Calculated properties

According to DFT-LDA, Al2PAs [P3m1] (uniaxial strain ∥ [0001]: +1.5%) has a V/N of 21 Å³/atom. At the DFT (PBEsol) level, coesite (silica) ((010) plane strained biaxially by +1%) shows a V/N of 12 Å³/atom. In the lab, unstrained SiO2 (C2/c) shows a volume of 11.38 Å³/atom (diffraction). According to DFT (PBEsol), Zn2HfTiO6 [R3] has a V/N of 11 Å³/atom. According to r2SCAN meta-GGA, marcasite-type RuTe2 [Pnnm] has a V/N of 23 Å³/atom. When it is measured, the volume is 22.66 Å³/atom (diffraction). At the PET-MAD-S 1.6 (machine-learned potential) level, HfZrTaNb5S12 [P1] shows a V/N of 21 Å³/atom. At the r²SCAN+rVV10 level, Sr2PbSnO6 [P21/c] shows a V/N of 14 Å³/atom. According to DFT-LDA, NaPS2 [C2/c] has a V/N of 20 Å³/atom. According to DFT (PBEsol), WMo4C5 [P-6m2] has a V/N of 10 Å³/atom. At the BEEF-vdW level, CaZnGa2Al [I-4m2] (+1.5% biaxial strain in the (001) plane) shows a V/N of 20 Å³/atom. According to LAK, MgO [Fm-3m] has a V/N of 9 Å³/atom. In the lab, it shows a volume of 9.34 Å³/atom (300 K, diffraction). According to optB88-vdW, ZrTaSn [P4/nmm] has a V/N of 21 Å³/atom. According to r2SCAN meta-GGA, CsMgAs [C2/m] has a V/N of 35 Å³/atom. According to SevenNet-0 (machine-learned potential), Li2Pb2PSb [R3m] has a V/N of 28 Å³/atom. At the LAK level, YScAlN3 [P3m1] (+1% uniaxial strain along [0001]) shows a V/N of 12 Å³/atom. At the r2SCAN meta-GGA level, Na2LaTlI6 [R3] shows a V/N of 43 Å³/atom. At the DFT-LDA level, Sn4SiGe5 [Cm] shows a V/N of 26 Å³/atom. According to DFT (PBEsol), GaAl2NP2 [Imm2] (at a pressure of 6 GPa) has a V/N of 16 Å³/atom. At the DFT (PBEsol) level, Ca2AgAuO4 [C2/m] shows a V/N of 14 Å³/atom. According to Stillinger-Weber (force field), CdSe [R3m] has a V/N of 28 Å³/atom. When CdSe (P63mc) is measured, the volume is 28.05 Å³/atom (diffraction). At the HSE06 hybrid DFT level, Ta6O [C2/m] ((001) plane strained biaxially by +2.4%) shows a V/N of 17 Å³/atom. At the r2SCAN meta-GGA level, Co3Pt6CuNi2 [C2/m] shows a V/N of 13 Å³/atom. At the mBEEF level, Sr2AgGa [Amm2] shows a V/N of 32 Å³/atom. According to r²SCAN+D3(BJ), β-GaS [P63/mmc] (started as P63/mmc) has a V/N of 21 Å³/atom. In experiments on it, the volume is 21.57 Å³/atom (diffraction). According to r2SCAN meta-GGA, Cu2GeSTe2 [Imm2] has a V/N of 24 Å³/atom.